Computed values

crystal  case  theory  remark  highest-frequency Γ mode without LO–TO splitting [cm^-1]  expt.
rock-salt CsI  +1.5% biaxial strain parallel to (001)  DFT-PBE  without LO-TO splitting  57  unstrained CsI (Pm-3m): highest zone-centre phonon = 63.71 cm⁻¹ (measured phonon dispersion)